compound  space group  system  experimental value  method  remark  result
Ag2Cu3In  P-62m  -  -  DFT-LDA  -  density of states within about 0.2 eV of the Fermi energy 0.288 states/eV per atom
Zn2CdBe2S5  R3m, rhombohedral  -  -  DD-r2SCANH  -  calculated Eg 3.85 eV
NaAsS2  R-3m, rhombohedral  -  NaAsS2 (P21/c): band gap = 2.23 eV  r2SCAN meta-GGA  -  calculated Eg 1.37 eV
ordered In0.75Al0.25Sb0.5As0.5  R3m, rhombohedral  -  -  optB88-vdW  doubtful: it includes the strain energy of another functional's geometry  formation enthalpy -0.17 eV atom⁻¹
Cu2CaO4  I41/a, tetragonal  -  -  LMBJ  -  calculated Eg 1.79 eV
vanadium(IV) sulfide  P63mc, hexagonal  -  VS2 (P-3m1): highest zone-centre phonon = 390 cm⁻¹ (powder, 5 K, far-infrared absorption in a CsI pellet)  DFT-LDA  doubtful; without LO-TO splitting  maximum zone-center phonon frequency (no LO-TO splitting) 464 cm-1
Al2ZnTa  I-4m2, tetragonal  -  -  WC  -  formation enthalpy -0.20 eV atom⁻¹
diindium selenide  P-3m1, trigonal  -1.5% biaxial strain in the (11-20) plane  -  DFT-LDA  -  atomic volume 25.4 A^3/atom
Nb2PbBaO6  Fm-3m, cubic  at 7.5 GPa  -  DFT (PBEsol)  -  atomic volume 12.9 A^3/atom
PdZrBa2O6  Fm-3m, cubic  -  -  DFT-LDA  -  formation enthalpy -2.82 eV atom⁻¹
ScAlIn  F-43m  -  -  DFT (PBEsol)  -  Debye temperature from elastic constants 331.9 K
SnHfScN  P-3m1, trigonal  -  -  DFT (PBEsol)  -  lowest optical-branch frequency at the BZ center (negative for an imaginary mode) 64.69 cm-1; phonon-limited in-plane resistivity ρab at 300 K 12.97 μΩ-cm; phonon-limited resistivity along the c axis at 300 K 40.25 μΩ-cm; electron-phonon coupling parameter 0.275; electron mean free path (EMFP) at 300 K 10.12 nm
AlB2PAs2  Imm2  at 10 GPa  -  r2SCAN50  -  calculated Eg 3.25 eV
CuBeP  P63mc, hexagonal  -  -  r2SCAN meta-GGA  -  atomic volume 13.5 A^3/atom
Mn4Ni3Co  Im-3m, cubic  -  -  mBEEF  -  magnetic moment per atom 2.38 μB per atom
yttrium orthoscandate  P63/mmc, hexagonal  -  -  r2SCAN meta-GGA  -  atomic volume 13.5 A^3/atom